DFT results

According to r2SCAN0, AsBa24O40Si7 in I-4m2, no. 119 (remark: the magnetic order is undecided) has a site magnetic moment (max.) of 0.16 μB and a magnetisation μ_0M of 0.01 T. At the PBEsol level, Ni7Si (nickel silicide) in Fm-3m, no. 225 shows a site magnetic moment (max.) of 0.54 μB, a magnetisation μ_0M of 0.34 T, a Fermi-level spin polarization magnitude of 73 % and a ferromagnetic stabilization energy relative to the lowest competing magnetic order of 10 meV per magnetic atom. At the r²SCAN level, Cr2V3O12 (chromium vanadium oxide) in Pbcn, no. 60 shows a site magnetic moment (max.) of 1.29 μB, a magnetisation μ_0M of 0.14 T, a Fermi-level spin polarization magnitude of 100 % and a ferromagnetic stabilization energy relative to the lowest competing magnetic order of 6 meV per magnetic atom. According to r²SCAN, Co47NiGa16 intermetallic in Fmm2, no. 42 has a site magnetic moment (max.) of 1.84 μB, a magnetisation μ_0M of 1.22 T, a Fermi-level spin polarization magnitude of 61 % and a ferromagnetic stabilization energy relative to the lowest competing magnetic order of 13 meV per magnetic atom. At the r²SCAN level, ZnSc3N2 (zinc scandium nitride) in P63/mmc, no. 194 shows a site magnetic moment (max.) of 0.03 μB, a magnetisation μ_0M of 0.02 T and a Fermi-level spin polarization magnitude of 27 %. According to r²SCAN, Eu3InN (europium indium nitride) in Pm-3m, no. 221 has a site magnetic moment (max.) of 6.61 μB, a magnetisation μ_0M of 1.91 T, a Fermi-level spin polarization magnitude of 66 % and a ferromagnetic stabilization energy relative to the lowest competing magnetic order of 10 meV per magnetic atom. According to r²SCAN, AgPdZr2F11 (silver palladium zirconium fluoride) in C2/m, no. 12 has a site magnetic moment (max.) of 1.47 μB, a magnetisation μ_0M of 0.00 T and a ferromagnetic stabilization energy relative to the lowest competing magnetic order of -4 meV per magnetic atom. At the r²SCAN level, YMn4Al8 intermetallic in I4/mmm, no. 139 shows a site magnetic moment (max.) of 2.74 μB, a magnetisation μ_0M of 0.00 T, a Fermi-level spin polarization magnitude of 0.00 % and a ferromagnetic stabilization energy relative to the lowest competing magnetic order of -20 meV per magnetic atom. According to r2SCAN+U, Cu3O4Si in I-42m, no. 121 has a site magnetic moment (max.) of 0.55 μB, a magnetisation μ_0M of 0.00 T and a ferromagnetic stabilization energy relative to the lowest competing magnetic order of -4 meV per magnetic atom. At the HSEsol level, La7Ga16ZrO36 (lanthanum gallium zirconium oxide) in P1, no. 1 (remark: the magnetic order is undecided) shows a site magnetic moment (max.) of 0.07 μB and a magnetisation μ_0M of 0.02 T. According to r²SCAN, ThNi in Pnma has a site magnetic moment (max.) of 0.05 μB, a magnetisation μ_0M of 0.03 T and a Fermi-level spin polarization magnitude of 9 %. At the r2SCAN+U level, K4Fe2O5 in P21/c shows a site magnetic moment (max.) of 3.63 μB, a magnetisation μ_0M of 0.00 T and a ferromagnetic stabilization energy relative to the lowest competing magnetic order of -200 meV per magnetic atom. According to r²SCAN, Fe2CoB2 (iron cobalt boride) in P4/mbm, no. 127 has a site magnetic moment (max.) of 2.36 μB, a magnetisation μ_0M of 1.68 T, a Fermi-level spin polarization magnitude of 45 % and a ferromagnetic stabilization energy relative to the lowest competing magnetic order of 116 meV per magnetic atom. At the r2SCANh level, ZnV3O7 in Pnma (remark: the magnetic order is undecided) shows a site magnetic moment (max.) of 0.72 μB, a magnetisation μ_0M of 0.26 T and a ferromagnetic stabilization energy relative to the lowest competing magnetic order of 1 meV per magnetic atom. At the r²SCAN level, CdNiSnO4 (cadmium nickel tin oxide) in Imma, no. 74 shows a site magnetic moment (max.) of 1.65 μB, a magnetisation μ_0M of 0.00 T and a ferromagnetic stabilization energy relative to the lowest competing magnetic order of -8 meV per magnetic atom. According to HSE06, K3Mn2O8 (potassium manganese oxide) in P21/m, no. 11 (remark: the magnetic order is undecided) has a site magnetic moment (max.) of 0.78 μB, a magnetisation μ_0M of 0.06 T and a ferromagnetic stabilization energy relative to the lowest competing magnetic order of 0.0 meV per magnetic atom. At the r²SCAN level, uranium trisilicide in Pm-3m, no. 221 shows a site magnetic moment (max.) of 1.07 μB, a magnetisation μ_0M of 0.00 T, a Fermi-level spin polarization magnitude of 0.00 % and a ferromagnetic stabilization energy relative to the lowest competing magnetic order of -34 meV per magnetic atom. At the r2SCAN+U level, O28RhSi8Ti7 in C2, no. 5 (remark: the magnetic order is undecided) shows a site magnetic moment (max.) of 0.73 μB, a magnetisation μ_0M of 0.02 T and a ferromagnetic stabilization energy relative to the lowest competing magnetic order of -7 meV per magnetic atom. According to r2SCAN+rVV10, Ca16Mg7MoBi16 in P1 has a site magnetic moment (max.) of 2.66 μB, a magnetisation μ_0M of 0.00 T and a ferromagnetic stabilization energy relative to the lowest competing magnetic order of -2 meV per magnetic atom. According to r²SCAN, MnRu6Si5 (manganese ruthenium silicide) in Cmmm, no. 65 has a site magnetic moment (max.) of 3.55 μB, a magnetisation μ_0M of 0.00 T, a Fermi-level spin polarization magnitude of 0.00 % and a ferromagnetic stabilization energy relative to the lowest competing magnetic order of -90 meV per magnetic atom. According to HSE06, NbV3O8 (niobium vanadium oxide) in Cm, no. 8 has a site magnetic moment (max.) of 1.44 μB, a magnetisation μ_0M of 0.00 T and a ferromagnetic stabilization energy relative to the lowest competing magnetic order of -8 meV per magnetic atom. According to HSE06, Ca7ZnV8O16 (calcium zinc vanadium oxide) in C2/m, no. 12 has a site magnetic moment (max.) of 2.21 μB, a magnetisation μ_0M of 0.00 T and a ferromagnetic stabilization energy relative to the lowest competing magnetic order of -140 meV per magnetic atom. According to r2SCAN+U, As2BaO10V2 in Cc, no. 9 (remark: the magnetic order is undecided) has a site magnetic moment (max.) of 0.72 μB, a magnetisation μ_0M of 0.00 T and a ferromagnetic stabilization energy relative to the lowest competing magnetic order of -1 meV per magnetic atom. According to r2SCAN+rVV10, ScZr in P-6m2 (remark: the magnetic order is undecided) has a site magnetic moment (max.) of 0.14 μB, a magnetisation μ_0M of 0.07 T, a Fermi-level spin polarization magnitude of 4 % and a ferromagnetic stabilization energy relative to the lowest competing magnetic order of 4 meV per magnetic atom. At the r²SCAN level, Sc3Se in Cmcm (remark: the magnetic order is undecided) shows a site magnetic moment (max.) of 0.19 μB, a magnetisation μ_0M of 0.00 T, a Fermi-level spin polarization magnitude of 0.00 % and a ferromagnetic stabilization energy relative to the lowest competing magnetic order of -1 meV per magnetic atom. According to r²SCAN, V6NiSi (vanadium nickel silicide) in Pm-3, no. 200 has a site magnetic moment (max.) of 0.37 μB, a magnetisation μ_0M of 0.32 T, a Fermi-level spin polarization magnitude of 38 % and a ferromagnetic stabilization energy relative to the lowest competing magnetic order of 12 meV per magnetic atom. In the lab, CuO4Rh2 (I41/amd) shows an ordered moment of 0.56 μB (tetragonally distorted spinel, powder, for Cu, 4 K, neutron scattering). According to r²SCAN, tetragonal CuO4Rh2 has a site magnetic moment (max.) of 0.43 μB, a magnetisation μ_0M of 0.15 T, a Fermi-level spin polarization magnitude of 94 % and a ferromagnetic stabilization energy relative to the lowest competing magnetic order of 11 meV per magnetic atom. According to r2SCAN+rVV10, CuNiS2 (copper nickel sulfide) in R3m, no. 160 has a site magnetic moment (max.) of 0.99 μB, a magnetisation μ_0M of 0.20 T, a Fermi-level spin polarization magnitude of 76 % and a ferromagnetic stabilization energy relative to the lowest competing magnetic order of 38 meV per magnetic atom. At the r²SCAN level, CoNi3Ge4 in Pm (remark: the magnetic order is undecided) shows a site magnetic moment (max.) of 0.33 μB, a magnetisation μ_0M of 0.00 T, a Fermi-level spin polarization magnitude of 0.00 % and a ferromagnetic stabilization energy relative to the lowest competing magnetic order of 0.0 meV per magnetic atom. According to r2SCAN+U+rVV10, mercury ferrite in Fd-3m, no. 227 has a site magnetic moment (max.) of 4.00 μB, a magnetisation μ_0M of 0.00 T and a ferromagnetic stabilization energy relative to the lowest competing magnetic order of -31 meV per magnetic atom. According to r²SCAN, LaC (lanthanum carbide) in I4/mmm, no. 139 has a site magnetic moment (max.) of 0.66 μB, a magnetisation μ_0M of 0.27 T, a Fermi-level spin polarization magnitude of 63 % and a ferromagnetic stabilization energy relative to the lowest competing magnetic order of 5.5 meV per magnetic atom. According to r²SCAN, Ni3S8 (nickel sulfide) in R-3, no. 148 (remark: the magnetic order is undecided) has a site magnetic moment (max.) of 1.10 μB, a magnetisation μ_0M of 0.07 T, a Fermi-level spin polarization magnitude of 27 % and a ferromagnetic stabilization energy relative to the lowest competing magnetic order of -25 meV per magnetic atom.